{"compound": "ilmenite-type MgGeO₃", "space_group": "R-3", "system": "-2% [0001] uniaxial strain", "method": "r2SCAN0", "calculated energy gap [eV]": 7.20, "experiment": "unstrained MgGeO3 (Pbca): optical gap 5.68 eV (polycrystal, 295 K, diffuse reflectance)"}
{"compound": "HfMoWC₂", "space_group": "R3m", "method": "r²SCAN", "electronic density of states near the Fermi level (within about 0.2 eV) [states/eV per atom]": 0.639, "direction-averaged Drude plasma frequency [eV]": 4.829, "ab-plane unscreened plasma frequency [eV]": 4.874, "Drude ħω_p (c-axis component) [eV]": 4.737, "mean ρ_0 × λ over crystal directions [10⁻¹⁶ Ω m²]": 9.823, "ab-plane ρ × λ [10⁻¹⁶ Ω m²]": 9.450}
{"compound": "GeSi₃O₈", "space_group": "Pmmm", "method": "PBEsol", "atomic volume [Å³/atom]": 8.2}
{"compound": "MgZnSSe", "space_group": "R3m", "system": "at 1.5 GPa", "method": "r²SCAN", "remark": "without LO-TO splitting", "highest phonon wavenumber at q = 0 (without LO–TO splitting) [cm^-1]": 398}
{"compound": "Mg₂PdO₄", "space_group": "Cmmm", "method": "r2SCAN+D3(BJ)", "remark": "without LO-TO splitting", "highest phonon wavenumber at q = 0 (without LO–TO splitting) [cm^-1]": 612}
{"compound": "BaLu2As2", "space_group": "I4/mmm", "method": "PBEsol", "ΔH_f [eV per atom]": -0.97}
{"compound": "B₃NP₂", "space_group": "Imm2", "method": "PBEsol", "longitudinal sound velocity v_l (polycrystalline) [km s⁻¹]": 12.09, "shear sound speed (polycrystalline) [km s⁻¹]": 7.759, "elastic Debye temperature θ_D [K]": 1197}
{"compound": "Mg₃Pb₄S₇", "space_group": "R-3m", "system": "+2.25% [0001] uniaxial strain", "method": "PET-MAD-S 1.6 (machine-learned potential)", "atomic volume [Å³/atom]": 22.8}
{"compound": "Ta2CB", "space_group": "P-6m2", "method": "r²SCAN", "ab-plane ρ × λ [10⁻¹⁶ Ω m²]": 29.18, "ρ_0 × λ (∥ c) [10⁻¹⁶ Ω m²]": 9.894}
{"compound": "TaVMo₂", "space_group": "C2/m", "method": "HSE06", "ΔH_f [eV per atom]": -0.08}
{"compound": "Ca₂ZnO₃", "space_group": "Cmc2₁", "method": "PET-OMat-S (machine-learned potential)", "remark": "without LO-TO splitting", "highest phonon wavenumber at q = 0 (without LO–TO splitting) [cm^-1]": 512}
{"compound": "Ti₂TaAl₉", "space_group": "Fmmm", "method": "HSE06", "remark": "doubtful: it includes the strain energy of another functional's geometry", "ΔH_f [eV per atom]": -0.43}
{"compound": "Ga₂AlPAs₂", "space_group": "Imm2", "method": "r²SCAN", "atomic volume [Å³/atom]": 22.0}
{"compound": "AlScInN₃", "space_group": "P2/m", "method": "HSE06", "calculated direct band gap [eV]": 2.851}
{"compound": "In₄Al₂P₃Sb₃", "space_group": "P3m1", "method": "LDA", "remark": "doubtful: it includes the strain energy of another functional's geometry", "ΔH_f [eV per atom]": -0.17}
{"compound": "YNbO4", "space_group": "C2/m", "method": "r²SCAN", "relative total energy (I41/a phase taken as zero) [meV/atom]": 110.5}